1. Mo₅V₃ (P4/mmm): RPA@r2SCAN heat of formation -0.11 eV atom⁻¹
2. CGaNbTi (P6̄m2): HSE06 heat of formation -0.83 eV atom⁻¹
3. ScGaAl2N4 (Cm): AM05 theoretical bandgap 3.23 eV
4. ordered Sc₁.₅In₀.₅N (P6₃/mmc): PBEsol theoretical bandgap 0.00 eV
5. Y2GaAl4Si (Amm2), -1.5% biaxial strain in the (001) plane: PBEsol theoretical bandgap 0.00 eV
6. 2H-tantalum disulfide, [11̄00] axis strained by +2.4%, remaining dimensions unchanged: r2SCAN+D3(BJ) density of electronic states g(E) within roughly 0.2 eV on either side of the Fermi level 0.788 states/eV per atom, energy difference ΔE with respect to the unstrained lattice 7.329 meV atom⁻¹, uniaxial normal stress (compression negative) 4.821 GPa
7. InN (indium nitride) (P6₃/mmc): MACE-MPA-0 (machine-learned potential) ΔE relative to R3m 361.4 meV atom⁻¹
8. Nb2Co2SiGe (P-4m2): PBEsol electron effective mass m* 0.23 mₑ
9. InPd₂SbTi₂ (Ama2), at a pressure of 2.5 GPa: MACE-MPA-0 (machine-learned potential) atomic volume 19.5 A^3/atom
10. K₂Tl₃ (I4/mmm): PET-OMat-S (machine-learned potential) (remark: without LO-TO splitting) maximum zone-center phonon frequency (no LO-TO splitting) 131 1/cm
11. Hf2N2O (I4/mmm): PBEsol (remark: doubtful) theoretical bandgap 1.83 eV
12. CoIn₂Ni₉ (P4/mmm): r2SCAN atomic volume 12.0 A^3/atom
13. α-tetrathiafulvalene (C₆H₄S₄) (P2₁/c), biaxially strained by +0.5% in the (001) plane: rVV10 atomic volume 13.6 A^3/atom; vs experimental value: unstrained C6H4S4 (P21/c): volume 14.38 Å³/atom (290 K, diffraction)
14. δ-AuSn, biaxially strained by +2% in the (0001) plane: r2SCAN theoretical bandgap 0.00 eV; vs experimental value: unstrained AuSn (B8_1, P63/mmc): band gap 0 eV (a metal, no gap)
15. FeInY (C2/m), at a pressure of 2 GPa: PBEsol atomic volume 19.9 A^3/atom
16. C2H8FN4O4P (Cc), at 1.5 GPa: HSE06+BSE binding energy of the lowest Q = 0 exciton 2.754 eV, lowest bright exciton energy 5.073 eV, index of refraction at 589 nm (excitons included) 1.704
17. In2ZrF6 (P-31m), at 3 GPa: rev-vdW-DF2 theoretical minimum direct band gap 2.160 eV
18. Ni₂Ge (dinickel germanide) (P6̄2m): LDA (remark: doubtful) density of electronic states g(E) within roughly 0.2 eV on either side of the Fermi level 0.422 states/eV per atom
19. Nb2WRu4Co (C2/m): PET-OMat-S (machine-learned potential) frequency of the lowest Γ-point optical mode (negative values denote imaginary frequencies) -25.77 1/cm
20. Mn₃Pd₇ (C2/m), magnetic ordering: ferromagnetic: PBEsol atomic volume 14.4 A^3/atom
21. anatase titanium dioxide (I4₁/amd), strained +2.25% in shear between [001] and [100]: GLLB-SC harmonic average of the effective mass of holes over crystal directions 1.872 mₑ; vs experimental value: unstrained TiO2 (anatase, I41/amd): hole mass 0.8 m_e (298 K)
22. BaO₆Sn₂Ti (P4mm): OFR2 (remark: doubtful: it relaxed to a cell whose proportions differ from the given one's by over 8%) electron effective mass m* 0.32 mₑ
23. CdF₄Pb (P4/mmm): r2SCAN mass per unit volume 7.274 g/cm³, average nearest-neighbor distance 2.403 Å, lattice constant a 3.960 Å, lattice parameter c 5.759 Å, ⟨d⟩ from the Cd site to its 4 NNs 2.380 Å
24. Ge₄Ni₂VZr (P4mm), using the ZrTiNi₂Ge₄ cell parameters: PBEsol+DMFT largest lasting magnetic moment of any d shell in the paramagnetic regime 0.652 μ_B, largest instantaneous d-shell moment m_inst 2.036 μ_B, quasiparticle mass enhancement 1.414
25. Ti5Al (Cmmm), -0.8% biaxial strain in the (001) plane: v2-sregTM (remark: doubtful: the average over energy may be far from the value at the Fermi level itself, and can even change the other way) density of electronic states g(E) within roughly 0.2 eV on either side of the Fermi level 1.252 states/eV per atom
26. Al₂NiPt (Fm3̄m): EAM (force field) C11 82.62 GPa, C12 126.1 GPa, C44 45.32 GPa
27. PbMgSSe (R3m), at 6 GPa: PBEsol atomic volume 21.1 A^3/atom
28. Pb5ZnSe6 (C2/m), +3% uniaxial strain along [001]: GW (G₀W₀@HSE06) theoretical bandgap 0.97 eV
29. SeTe (C2/m): r2SCAN+D3(BJ) density of electronic states g(E) within roughly 0.2 eV on either side of the Fermi level 0.272 states/eV per atom, average Fermi velocity 8.051 10⁵ m/s
30. Al₂Ir₃Ta (P6₃/mmc): PBEsol frequency of the lowest Γ-point optical mode (negative values denote imaginary frequencies) 58.49 1/cm
31. NiPt (Amm2): PBEsol atomic volume 13.0 A^3/atom
32. CsNaMgPb (Ama2), +0.75% uniaxial strain along [001]: PBEsol (remark: doubtful: the average over energy may be far from the value at the Fermi level itself, and can even change the other way) density of electronic states g(E) within roughly 0.2 eV on either side of the Fermi level 0.390 states/eV per atom